DFT (r2SCAN) run on monoclinic CaC2-II finished: calculated density = 2.196 g/cm^3, average nearest-neighbor distance = 1.692 angstrom, a-axis length = 6.606 angstrom, lattice parameter b = 4.174 angstrom, unit-cell parameter c = 7.341 angstrom, angle β between the conventional lattice vectors a and c = 106.7 °; vs measured: density 2.17 g/cm³ (II, X-ray density), a = 6.6, b = 4.19, c = 7.31 Å (83 K, on the paper's own axes)
hybrid DFT (HSE06) run on NiAuIn4 (P4/mmm) finished: calculated bandgap = 0.00 eV
MACE-MPA-0 (machine-learned potential) run on Zr3Si4C7 (R3m) finished: heat of formation = 0.02 eV atom⁻¹
hybrid DFT (HSE06) run on AgAuIn2Te4 (Fmm2) (remark: doubtful: it includes the strain energy of another functional's geometry) finished: ΔE_mix vs. I-42m AuInTe2 and I-42m AgInTe2 = -5.179 meV atom⁻¹
r²SCAN+rVV10 run on MgMoSe4 (C2/c), -1.5% (010) biaxial strain finished: a-axis length = 7.311 angstrom, lattice parameter b = 15.77 angstrom, unit-cell parameter c = 6.134 angstrom, calculated density = 4.992 g/cm^3, average nearest-neighbor distance = 2.435 angstrom, shortest Mo–neighbor distance in the first coordination shell = 2.303 angstrom
PET-MAD-S 1.6 (machine-learned potential) run on Mg3AuAg2 (P4/mmm) finished: volume per atom = 17.8 Å^3/atom
DFT (PBEsol) run on Heusler ZrAu2In (Fm-3m) (remark: doubtful) finished: average band velocity magnitude at EF = 7.026 10⁵ m/s
rVV10 run on TaMo3S4Se4 (P3m1) finished: volume per atom = 20.3 Å^3/atom
DFT (PBEsol) run on Ti3InO (Cmmm) finished: density of electronic states g(E) within roughly 0.2 eV on either side of the Fermi level = 0.719 states/eV per atom, shear modulus (VRH average) = 52.57 GPa, modulus of elasticity (Hill average) = 139.9 GPa, Hill-averaged Poisson ratio = 0.331, longitudinal wave speed cL in a polycrystal = 5.816 km/s, transverse wave speed cT in a polycrystalline solid = 2.925 km/s
DFT (PBEsol) run on LaNiAl2 (Cmcm) finished: heat of formation = -0.57 eV atom⁻¹
DFT (r2SCAN) run on Rb2Sc2F4Br3Cl (I4mm), -3% (001) biaxial strain finished: volume per atom = 23.7 Å^3/atom
hybrid DFT (HSE06) run on BaSrPb4Te6 (C2/m), -2.4% uniaxial strain along [010] finished: calculated bandgap = 1.84 eV
DFT (PBEsol) run on BaLiCuSi (R3m) finished: electrical resistivity at 300 K = 38.2 μΩ·cm
hybrid DFT (HSE06) run on Ca3Ag2Zn (Cmmm) finished: density of electronic states g(E) within roughly 0.2 eV on either side of the Fermi level = 0.674 states/eV per atom
r²SCAN+D3(BJ)+SOC run on K2Li2TiS4 (C222) (remark: doubtful) finished: electron effective mass = 1.90 m₀
SevenNet-0 (machine-learned potential) run on MgHg2Be2ZnS6 (Cm) finished: shear modulus (VRH average) = 25.13 GPa, modulus of elasticity (Hill average) = 66.36 GPa, max. Γ phonon freq. (computed cell) = 538.5 cm^-1, ΔE_mix vs. Cm MgHg2Zn3S6 and Cm MgHg2Be3S6 = 2.193 meV atom⁻¹, Hill-averaged Poisson ratio = 0.320, longitudinal wave speed cL in a polycrystal = 4.484 km/s